First-principles data

Q: What does DFT-PBEsol give for L12 TiPt3 in Pm-3m (remark: without LO-TO splitting)?
A: The highest zone-center phonon is 178 cm⁻¹.

Q: What does DFT-PBEsol give for Al1 In2 Lu1 O6 in R3 (remark: without LO-TO splitting)?
A: The highest zone-center phonon is 628 cm⁻¹.

Q: What does MACE-MPA-0 (machine-learned potential) give for Hf1 Nb1 Si2 in Pmmn (remark: without LO-TO splitting)?
A: The highest zone-center phonon is 374 cm⁻¹.

Task: estimate the SevenNet-l3i5 (machine-learned potential) result for ordered HgS0.5Se0.5 in P3m1 (remark: without LO-TO splitting).
Answer: highest zone-center phonon 248 cm⁻¹

Task: estimate the PET-OMat-S (machine-learned potential) result for As1 Ga1 In1 Sb1 in R3m (remark: without LO-TO splitting).
Answer: highest zone-center phonon 228 cm⁻¹

Task: estimate the DFT-PBEsol result for hcp Li in P6_3/mmc (remark: without LO-TO splitting).
Answer: highest zone-center phonon 321 cm⁻¹

Task: estimate the GFN1-xTB (tight binding) result for ordered CuCl0.25I0.75 in Cm (remark: without LO-TO splitting).
Answer: highest zone-center phonon 216 cm⁻¹

Task: estimate the MACE-MPA-0 (machine-learned potential) result for Ca1 O4 Zn3 in R3m (remark: without LO-TO splitting).
Answer: highest zone-center phonon 551 cm⁻¹

Q: What does DFT-PBEsol give for cubic Laves phase TiCo2 (remark: without LO-TO splitting)?
A: The highest zone-center phonon is 392 cm⁻¹.

Q: What does DFT-PBE give for Al1 Ga2 O6 Sc1 in R3 (remark: without LO-TO splitting)?
A: The highest zone-center phonon is 652 cm⁻¹.

Task: estimate the MACE-MPA-0+D3(BJ) (machine-learned potential) result for ordered LiCl0.25I0.75 in P3m1 (remark: without LO-TO splitting).
Answer: highest zone-center phonon 411 cm⁻¹

Task: estimate the PET-OMAD-S (machine-learned potential) result for Cd1 Ga2 Li4 Pd1 in R3m (remark: without LO-TO splitting).
Answer: highest zone-center phonon 393 cm⁻¹

Q: What does DFT (LDA) give for KTi2CP in P4mm (-2.25% biaxial strain in the (110) plane) (remark: without LO-TO splitting)?
A: The highest zone-center phonon is 637 cm⁻¹.

Task: estimate the rigid-ion Morse (force field) result for O2 Ti1 in P6_222 (remark: without LO-TO splitting).
Answer: highest zone-center phonon 951 cm⁻¹
Experimentally, O2 Ti1 (rutile, P42/mnm) has a highest zone-centre phonon of 826 cm⁻¹ (single crystal, B2g mode).

Task: estimate the PET-MAD-S 1.6 (machine-learned potential) result for Al1 B1 N2 in R3m (biaxial ε∥ = +0.5%, (0001) plane) (remark: without LO-TO splitting).
Answer: highest zone-center phonon 1047 cm⁻¹

Task: estimate the PET-OMat-S (machine-learned potential) result for NiAs-type MnSe in P63/mmc (-2% biaxial strain in the (0001) plane) (remark: without LO-TO splitting).
Answer: highest zone-center phonon 192 cm⁻¹

Q: What does PET-OMat-S (machine-learned potential) give for Au5 Sr1 in P6/mmm (uniaxial strain ∥ [0001]: +1.5%) (remark: without LO-TO splitting)?
A: The highest zone-center phonon is 163 cm⁻¹.

Task: estimate the DFT-PBEsol result for PdAuSn8 in C222 (remark: without LO-TO splitting).
Answer: highest zone-center phonon 160 cm⁻¹

Q: What does MACE-MPA-0 (machine-learned potential) give for C3 Ta2 V1 in P-3m1 (remark: without LO-TO splitting)?
A: The highest zone-center phonon is 634 cm⁻¹.

Q: What does SevenNet-0 (machine-learned potential) give for Mg1 O6 Si2 Zn1 in C2/c (remark: without LO-TO splitting)?
A: The highest zone-center phonon is 1068 cm⁻¹.

Q: What does MACE-MPA-0 (machine-learned potential) give for Al1 Ga2 Sb3 in I-4m2 ((001) plane strained biaxially by -3%, remaining dimensions unchanged) (remark: without LO-TO splitting)?
A: The highest zone-center phonon is 315 cm⁻¹.

Task: estimate the DFT-PBE result for TaNb3C3 in R3m (remark: without LO-TO splitting).
Answer: highest zone-center phonon 667 cm⁻¹

Q: What does SevenNet-0 (machine-learned potential) give for Sb1 Se1 Th1 in P4/nmm (remark: without LO-TO splitting)?
A: The highest zone-center phonon is 135 cm⁻¹.

Task: estimate the PET-OMat-S (machine-learned potential) result for Al1 As1 Ga2 P2 in P3m1 (remark: without LO-TO splitting).
Answer: highest zone-center phonon 423 cm⁻¹

Q: What does DFT-PBE give for F3 Li1 Mg1 in Pm-3m (remark: without LO-TO splitting)?
A: The highest zone-center phonon is 645 cm⁻¹.

Task: estimate the rigid-ion Morse (force field) result for ordered Mg0.5Zn0.5O in P3m1 (biaxial ε∥ = +1%, (11-20) plane) (remark: without LO-TO splitting).
Answer: highest zone-center phonon 632 cm⁻¹

Q: What does PET-OMAD-S (machine-learned potential) give for Hf2 N7 Nb5 in C2/m (remark: without LO-TO splitting)?
A: The highest zone-center phonon is 620 cm⁻¹.

Task: estimate the Stillinger-Weber (force field) result for Ga1 N1 (biaxial ε∥ = -3%, (11-20) plane) (remark: without LO-TO splitting).
Answer: highest zone-center phonon 895 cm⁻¹
Measurements on unstrained Ga1 N1 (P63mc) find a highest zone-centre phonon of 692 cm⁻¹ (300 K, inelastic x-ray scattering).

Task: estimate the DFT-PBE result for Ba3 S6 Sc2 in I4/mmm (remark: without LO-TO splitting).
Answer: highest zone-center phonon 403 cm⁻¹

Q: What does PET-OMat-S (machine-learned potential) give for Al1 Ga1 N1 Sb1 in P3m1 (remark: without LO-TO splitting)?
A: The highest zone-center phonon is 732 cm⁻¹.

Task: estimate the DFT-PBEsol result for Cu2 Ga1 In1 O4 in P2/m (remark: without LO-TO splitting).
Answer: highest zone-center phonon 679 cm⁻¹

Q: What does PET-OMat-S (machine-learned potential) give for Fe3 Ni2 Pt1 in C2/m (remark: without LO-TO splitting)?
A: The highest zone-center phonon is 260 cm⁻¹.